chalcopyrite CdSiSb2 by r²SCAN => unit-cell edge length a 6.393 angstrom, c 11.88 angstrom
Bi3AuPd12 in P4/mmm, tetragonal, copper dopant on a palladium site (site 2 of 5), 1 out of 24 by r²SCAN => unit-cell edge length a 4.079 angstrom, c 16.11 angstrom, ⟨dNN⟩ (dopant site, 12-fold coordination) 2.843 angstrom, relative change in volume per atom -0.312 %
OsBa2HO6 in Cm, monoclinic, lanthanum dopant on a barium site, 1 out of 10 by r²SCAN (remark: not the ground state) => unit-cell edge length a 7.959 angstrom, length of lattice vector b 9.020 angstrom, c 5.448 angstrom, ⟨dNN⟩ (dopant site, 10-fold coordination) 2.689 angstrom, relative change in volume per atom -1.214 %
ordered Sc0.125In0.375Al0.5N in C2, monoclinic, oxygen dopant on a nitrogen site (site 1 of 4), 1 out of 16 by r²SCAN => unit-cell edge length a 6.665 angstrom, length of lattice vector b 9.131 angstrom, c 6.672 angstrom, ⟨dNN⟩ (dopant site, 2-fold coordination) 1.866 angstrom, relative change in volume per atom 0.654 %
platinum disulfide (PtS2), 2D sheet by r²SCAN => unit-cell edge length a 3.538 angstrom, out-of-plane distance between the outermost atoms 2.479 angstrom
hexagonal GST-147, aluminum dopant on an antimony site (site 2 of 2), 1 out of 16 by r2SCAN+rVV10 => unit-cell edge length a 4.253 angstrom, c 24.10 angstrom, ⟨dNN⟩ (dopant site, 6-fold coordination) 2.868 angstrom, relative change in volume per atom -0.814 %
KSO4 in P-1, triclinic by r²SCAN => unit-cell edge length a 5.090 angstrom, length of lattice vector b 5.479 angstrom, c 7.040 angstrom, crystallographic density Dx 2.501 g/cm^3, average nearest-neighbor distance 1.665 angstrom, average nearest-neighbor distance around S (CN = 3) 1.441 angstrom; vs measured: a = 5.115 Å (single crystal, single-crystal X-ray diffraction, on the paper's own axes), density 2.477 g/cm³ (293 K)
AsOF in P21 by rVV10 (remark: doubtful) => unit-cell edge length a 4.000 angstrom
Al3Ag4MgCa2 in P-4m2, tetragonal, manganese dopant on a magnesium site, 1 out of 4 by r²SCAN => unit-cell edge length a 4.387 angstrom, c 11.03 angstrom, ⟨dNN⟩ (dopant site, 4-fold coordination) 2.688 angstrom, relative change in volume per atom -0.558 %
NbFrF6 in R-3, rhombohedral by GGA-PBEsol => unit-cell edge length a 8.123 angstrom, c 8.303 angstrom, crystallographic density Dx 4.514 g/cm^3, average nearest-neighbor distance 2.066 angstrom, minimum atomic pair distance r_min 1.905 angstrom
SnHfS4, phosphorus dopant on a sulfur site (next to 1 Hf and 2 Sn) in a sheet, P doping level: 12.5% by HSE => unit-cell edge length a 6.411 angstrom, length of lattice vector b 7.540 angstrom, out-of-plane distance between the outermost atoms 2.958 angstrom, ⟨dNN⟩ (dopant site, 3-fold coordination) 2.619 angstrom, change in the in-plane area per atom 3.660 %
ZnTlLiSe2 in P3m1, trigonal by r2SCAN+rVV10 => unit-cell edge length a 4.138 angstrom, c 7.907 angstrom
Al4MgCa in F-43m, cubic, yttrium dopant on a calcium site, 1 out of 8 by r²SCAN => unit-cell edge length a 7.807 angstrom, ⟨dNN⟩ (dopant site, 16-fold coordination) 3.237 angstrom, relative change in volume per atom -0.294 %
NiPt3Se8 in R-3m, rhombohedral, chlorine dopant on a selenium site (next to 3 Pt), 1 out of 32 by r2SCAN+D3(BJ) => unit-cell edge length a 7.277 angstrom, c 17.02 angstrom, ⟨dNN⟩ (dopant site, 3-fold coordination) 2.531 angstrom, relative change in volume per atom -0.209 %
CoRh2ScC in P4/mmm, tetragonal by r²SCAN => unit-cell edge length a 4.094 angstrom, c 3.754 angstrom
CoMgB in P4/nmm, tetragonal by r²SCAN => unit-cell edge length a 3.497 angstrom, c 5.666 angstrom, crystallographic density Dx 4.509 g/cm^3, average nearest-neighbor distance 2.208 angstrom, minimum atomic pair distance r_min 2.008 angstrom